Pd2CuAu (P3m1) (on the lattice of Pd2CuIn) was studied in DFT-LDA, where its Fermi-surface average of vF equals 3.693 10⁵ m/s.

cubic CoRuSi (F4̄3m) was studied in DFT-LDA, where its density of states N(E) averaged over approximately EF ± 0.2 eV equals 1.059 states/eV per atom, its Fermi-surface average of vF equals 1.949 10⁵ m/s, its spin polarization ratio near the Fermi energy equals 1.90 % and its max. atomic spin moment ms equals 0.737 μB.

Within GFN1-xTB (tight binding), β-Sn (I4₁/amd) is found to have an atomic volume of 22 Å³ per atom. Experiment gives it a volume of 27.06 Å³/atom (298 K, diffraction).

Within DFT (PBEsol), cubic BaSnO3 (Pm-3m) (at 5 GPa) (remark: without LO-TO splitting) is found to have an ω_max(Γ) of 657 cm-1. As measured, BaSnO3 (cubic perovskite, Pm-3m) has a highest zone-centre phonon of 723 cm⁻¹ (single crystal, LO3 mode, flux-grown, far-IR spectroscopy).

Within PET-OMAD-S (machine-learned potential), cubic K₄HBr₃ (Pm3̄m) is found to have a ΔHf of -1.4 eV/atom.

rhombohedral NaNCO (R3m) was studied in MS2, where its reciprocal of the direction-averaged inverse hole effective mass equals 2.352 mₑ.

SrPd2P2 (Fmmm) was studied in LAK, where its calculated band gap Eg equals 0.0 eV. As measured, SrPd2P2 (ThCr2Si2 type, I4/mmm) has a band gap of 0 eV (a metal, no gap).

antifluorite Mg₂Si (uniaxial [001] strain of +1.5%) was studied in DFT (PBEsol), where its ρ equals 1.994 g cm⁻³, its average nearest-neighbour interatomic distance equals 2.748 Å, its min. Si–1NN distance equals 2.748 Å, its distance from Si to its farthest first-shell neighbor equals 2.748 Å and its mean lateral strain ε_lat equals -0.247 %. When unstrained Mg2Si (fluorite, Fm-3m) is measured, the density is 1.94 g/cm³ (293 K).